Calculated properties

Compound; Symmetry; Method; Mean atomic volume [Å³/atom]; expt.
rhombohedral Ce₁₅B₈N₂₅; R-3c; RPBE; 13; volume 13.38 Å³/atom (diffraction)
monoclinic In₂Li₂GeS₆; Cc; revPBE; 25; volume 22.29 Å³/atom (296 K, diffraction)